DFT results

We ran DFT (PBE) on ZnV2O6 [C2/m] (+0.8% biaxial strain in the (100) plane) (remark: doubtful: this method may have relaxed the cell to another structure than the given one) and found that its cell parameter a is 9.825 Å, its lattice parameter b is 3.597 Å, its c-axis lattice parameter is 7.024 Å, its crystal density is 3.568 g/cm³, its mean nearest-neighbor separation is 1.750 Å and its shortest V–neighbor distance in the first coordination shell is 1.658 Å. As measured, unstrained ZnV2O6 (C2) has a density of 4350 kg/m³.
When Li4TeO5 [P-1] (-1.5% biaxial strain in the (010) plane) is calculated with DFT (PBEsol), the cell parameter a is 5.034 Å, the lattice parameter b is 5.206 Å, the c-axis lattice parameter is 7.650 Å, the crystal density is 4.347 g/cm³, the mean nearest-neighbor separation is 1.961 Å and the shortest Li–neighbor distance in the first coordination shell is 1.994 Å. Measurements on Li4TeO5 (P-1) find a = 5.175, b = 7.749, c = 5.098 Å (diffraction, on the paper's own axes).
We ran DFT (PBE) on InGaPSb [P3m1] (-1.2% biaxial strain in the (0001) plane) and found that its cell parameter a is 4.238 Å, its c-axis lattice parameter is 7.101 Å, its crystal density is 5.071 g/cm³, its mean nearest-neighbor separation is 2.505 Å, its shortest Sb–neighbor distance in the first coordination shell is 2.637 Å and its first-shell Sb bond distance (max.) is 2.864 Å.
When PtCu₃Al₈ [C222, orthorhombic] (biaxially strained by -0.75% in the (001) plane) is calculated with DFT (PBEsol), the cell parameter a is 4.871 Å, the lattice parameter b is 8.419 Å, the c-axis lattice parameter is 8.647 Å, the crystal density is 5.634 g/cm³, the mean nearest-neighbor separation is 2.523 Å and the shortest Pt–neighbor distance in the first coordination shell is 2.435 Å.
When AlB₂ [P6/mmm, hexagonal] (biaxially strained by -1.5% in the (0001) plane) is calculated with DFT (PBEsol), the cell parameter a is 2.956 Å, the c-axis lattice parameter is 3.256 Å, the crystal density is 3.275 g/cm³, the mean nearest-neighbor separation is 1.924 Å, the shortest Al–neighbor distance in the first coordination shell is 2.359 Å and the first-shell Al bond distance (max.) is 2.359 Å. In experiments on unstrained AlB2 (C32, P6/mmm), a = 3.01, c = 3.25 Å. In experiments on unstrained AlB2 (hexagonal, P6/mmm), the density is 3.19 g/cm³ (X-ray).
When La₄Y₂O₉ [C2/m, monoclinic] (biaxially strained by -2.25% in the (100) plane) is calculated with DFT (r2SCAN), the cell parameter a is 13.99 Å, the lattice parameter b is 3.762 Å, the c-axis lattice parameter is 8.774 Å, the crystal density is 6.431 g/cm³, the mean nearest-neighbor separation is 2.322 Å and the shortest La–neighbor distance in the first coordination shell is 2.326 Å.
We ran DFT (PBE) on Ce₂CoAgIn [Pmc2₁, orthorhombic] (biaxially strained by +2% in the (100) plane) and found that its cell parameter a is 3.666 Å, its lattice parameter b is 7.871 Å, its c-axis lattice parameter is 8.031 Å, its crystal density is 8.052 g/cm³, its mean nearest-neighbor separation is 2.756 Å and its shortest Co–neighbor distance in the first coordination shell is 2.619 Å.
When Hf₂ZrSe₆ [P-3m1, trigonal] (biaxially strained by +1.6% in the (0001) plane) is calculated with PBE+D3(BJ), the cell parameter a is 3.781 Å, the c-axis lattice parameter is 18.08 Å, the crystal density is 6.839 g/cm³, the mean nearest-neighbor separation is 2.685 Å, the shortest Zr–neighbor distance in the first coordination shell is 2.694 Å and the first-shell Zr bond distance (max.) is 2.694 Å.